DFT results

SrPtAs (I4_1md), K at the Sr position, 1 of 10 replaced by HSE06 -> density of states within about 0.4 eV of the Fermi level 0.357 states/eV per atom
VRuPtNi (Pmmm), Ti at the vanadium position, 1 of 8 replaced by vdW-DF2 (remark: doubtful: it includes the strain energy of another functional's geometry) -> substitution energy -1.2 eV
LaYPS (R3m) by HSE06 -> density of states within about 0.4 eV of the Fermi level 0.300 states/eV per atom
aluminium tetraoxycarbide (Al4CO4) (Cmc2_1), (010) surface plane, t_film = 8.6 Å by PBEsol -> surface energy 2.5 J/m2
RbPt2Se2S (C2/m) by r2SCAN -> volume 26 Å³/atom
copper diselenide (CuSe2) (P6_3/mmc), (11-20) surface plane, t_film = 9.5 Å by r2SCAN+rVV10 -> computed band gap 0.0 eV; vs measured: bulk CuSe2 (phase not stated): band gap 0 eV (a metal, no gap)
Sc2PBi (R-3m), neutral P-site vacancy, supercell size: 28 atoms, reference: pure elements by MACE-MPA-0 (machine-learned potential) -> formation energy 4.0 eV
ordered Cs2As0.5P2.5 (Cm) by rSCAN (remark: doubtful: it includes the strain energy of another functional's geometry) -> formation energy -0.6 eV/atom
L12 Fe3Ge by rev-vdW-DF2 -> density of states within about 0.4 eV of the Fermi level 0.933 states/eV per atom, spin polarisation near the Fermi level -53.37 %, largest spin moment on one atom 2.107 μB; vs measured: ordered moment 2.2 μB (for Fe, by magnetisation measurements)
LuPb2(101) surface (I4/mmm), t_film = 10.9 Å by PBEsol+D3(BJ) (remark: doubtful) -> density of states within about 0.2 eV of the Fermi level 0.837 states/eV per atom
Y3Au2Ga(110) surface (P4/mmm), t_film = 5.0 Å by r2SCAN -> mean distance to the nearest neighbour 2.927 Å, distance between the film's outermost nuclei 2.708 Å, shortest distance between two atoms 2.892 Å
SrZnOTe (P6_3mc) by HSE06 -> volume 24 Å³/atom